Computed values

PBE0 run on FeAgRb2Cl6 (No. 225) finished: mean atomic volume = 26.8 A^3/atom
r2SCAN+rVV10 run on Hf2S (P63/mmc) finished: mean atomic volume = 19.2 A^3/atom
DFT-r2SCAN run on potassium triiodide (KI3) (No. 38) finished: mean atomic volume = 50.5 A^3/atom
r2SCAN+D4 run on C2NS4 (P1), no spin finished: mean atomic volume = 22.5 A^3/atom
r2SCAN+U run on vanadium sesquioxide (V2O3) (No. 36) finished: mean atomic volume = 16.1 A^3/atom; vs measured: V2O3 (R-3c): volume 9.88 Å³/atom (diffraction)
r2SCANh run on cubic copper nitride finished: mean atomic volume = 13.6 A^3/atom; vs measured: volume 13.87 Å³/atom (diffraction)
r2SCAN+D4 run on SbNH3Cl7 (No. 1) finished: mean atomic volume = 20.6 A^3/atom
DFT-PBE run on Sr2Au3P2I (R-3m) finished: mean atomic volume = 26.6 A^3/atom
DFT-r2SCAN run on SnMgSc (No. 139) finished: mean atomic volume = 22.9 A^3/atom
DFT-r2SCAN run on NiCoW2Si2 (No. 40), NSP calculation finished: mean atomic volume = 12.1 A^3/atom
r2SCAN+rVV10 run on YKO2 (No. 166) finished: mean atomic volume = 15.8 A^3/atom
DFT-r2SCAN run on InScRb2F6 (No. 225) finished: mean atomic volume = 19.3 A^3/atom
DFT-r2SCAN run on Ba3PBr3 (No. 65) finished: mean atomic volume = 40.9 A^3/atom
DFT-r2SCAN run on AlZnPt2 (No. 123) finished: mean atomic volume = 14.2 A^3/atom
r2SCAN+rVV10 run on HfZrSe2S2 (P3m1) finished: mean atomic volume = 24.0 A^3/atom
r2SCAN+U run on ferric oxide (Fe2O3) (No. 156) finished: mean atomic volume = 11.1 A^3/atom; vs measured: Fe2O3 (R-3c): volume 10.06 Å³/atom (diffraction)
DFT-r2SCAN run on Sn3Hf5 (No. 193) finished: mean atomic volume = 21.8 A^3/atom; vs measured: volume 22.19 Å³/atom (diffraction)
DFT-PBE run on CdKSb (No. 62) finished: mean atomic volume = 31.4 A^3/atom
r2SCAN+U+rVV10 run on CoO3H3 (No. 161) finished: mean atomic volume = 6.4 A^3/atom
r2SCAN+U run on tavorite LiFePO4F finished: mean atomic volume = 10.9 A^3/atom
r2SCAN+rVV10 run on thorium tetrachloride (ThCl4) (No. 88) finished: mean atomic volume = 26.4 A^3/atom; vs measured: ThCl4 (I41/amd): volume 26.98 Å³/atom (diffraction)
DFT-PBE run on ThAsTe (No. 14) finished: mean atomic volume = 27.8 A^3/atom
DFT-r2SCAN run on PdNiK2F6 (No. 225) finished: mean atomic volume = 14.1 A^3/atom
DFT-HSE06 run on NaBiSe2O8 (No. 12) finished: mean atomic volume = 16.3 A^3/atom